First-principles data

crystal; symmetry; theory; remark; result; experiment
tetragonal ScMn2Co2Ni2SnSb2; #119; r2SCAN meta-GGA; -; heat of formation -0.36 eV per atom; -
triclinic Li2IrO3; #2; HSE06 hybrid DFT; -; "theoretical minimum vertical gap between the valence and conduction bands 1.61 eV; theoretical band gap including spin-orbit coupling 1.52 eV"; Li2IrO3 (C2/m): band gap = 0.34 eV (optical conductivity onset)
hexagonal Zr2SbN2; #194; r2SCAN meta-GGA; -; incompressibility 135 GPa; -
CuPd(HCO3)(NO3)3; P21; r2SCAN+U+rVV10; -; density 2.94 g/cm3; -
cubic Ni3CdN; #221; r2SCAN meta-GGA; -; heat of formation -0.10 eV per atom; -
triclinic Be8Ge8P15N; #1; r2SCAN meta-GGA; -; atomic volume 16.8 Å3/atom; -
orthorhombic BaCu2TiS4(010) slab; #40; HSE06, as a correction to r2SCAN+rVV10; -; "ionization energy (HSE06) 4.87 eV; depth of the HSE06 conduction band edge below the vacuum level at the most stable surface 2.50 eV"; -
cubic Mn6SnO8; #225; r2SCAN meta-GGA; -; "density 5.47 g/cm3; energy above the lowest-energy combination of other phases 107 meV per atom; crystal binding energy relative to isolated atoms 4.86 eV per atom"; -
cubic Zn4Ge5P6Te; #216; r2SCAN meta-GGA; with most of the surface rearranged; "weighted surface energy γ̄ (Wulff shape) 0.67 J/m²; flatness of the equilibrium crystal shape 1; elongation of the equilibrium morphology 1; formation energy ΔE_f for a 5 nm crystallite -0.113 eV per atom"; -
tetragonal CuZn2InSe4; #121; HSE06 hybrid DFT; -; theoretical band gap E_g 1.44 eV; -
monoclinic LuWN3; #15; r2SCAN meta-GGA; -; "optical permittivity ε_opt 6.61; lowest Γ-point optical vibrational wavenumber 64 cm^-1; highest Γ-point phonon frequency including LO–TO splitting 1053 cm^-1"; -
monoclinic Tl9GaTi3O12; #6; r2SCAN meta-GGA; -; net spin moment 0.00 μB per atom; -
tetragonal ordered ScSb0.5As0.5(110) slab; #129; r2SCAN meta-GGA; -; surface energy per unit area 0.59 J/m²; -
orthorhombic ZnAlSbTe; #31; r2SCAN+rVV10; -; "density 4.95 g/cm3; energy above the lowest-energy combination of other phases 9 meV per atom; crystal binding energy relative to isolated atoms 3.06 eV per atom"; -
monoclinic W2Re3O2N8H5; #8; r2SCAN+rVV10; -; "density 9.78 g/cm3; energy above the lowest-energy combination of other phases -24 meV per atom; crystal binding energy relative to isolated atoms 5.48 eV per atom"; -
monoclinic Sr12Bi11Cu12CmS36; #6; r2SCAN meta-GGA; -; heat of formation -1.12 eV per atom; -